DFT results

Ti2CuRu in P4/mmm, tetragonal, on the lattice of RuCuAl2 by revPBE -> calculated VBM–CBM gap 0.00 eV
Janus SnSSe in P3m1, trigonal, +3% biaxial strain in the (0001) plane, other dimensions held by GW (G0W0 from PBE) -> calculated VBM–CBM gap 1.17 eV [experimental value: SnSSe (alloy, P-3m1): band gap = 1.59 eV (nanostructure, diffuse reflectance)]
cubic BAs, +3% biaxial strain in the (001) plane by PBE+D4 -> calculated VBM–CBM gap 0.63 eV [experimental value: unstrained BAs (F-43m): band gap = 1.8 eV (approximate value)]
2H-CuYO2 in P63/mmc, hexagonal by GGA-PBEsol -> calculated VBM–CBM gap 2.68 eV [experimental value: CuYO2 (phase not stated): optical gap = 3.5 eV]
B1 SrSe, -2.4% uniaxial strain along [110], other dimensions held by PBE0@PBE -> calculated VBM–CBM gap 3.64 eV [experimental value: unstrained SrSe (NaCl type, Fm-3m): band gap = 3.81 eV (single crystal, 2 K, indirect, X conduction band to Gamma valence band)]
zinc-blende CdS by HSE06@PBE -> calculated VBM–CBM gap 2.03 eV [experimental value: band gap = 2.42 eV (sphalerite, 298 K)]
CsCl-type AlNi by rSCAN -> calculated VBM–CBM gap 0.00 eV [experimental value: band gap = 0 eV (CsCl structure, metallic, no gap)]
zinc-blende BP by HSE06@PBE -> calculated VBM–CBM gap 1.97 eV [experimental value: band gap = 2.0 eV (adamantine, 300 K)]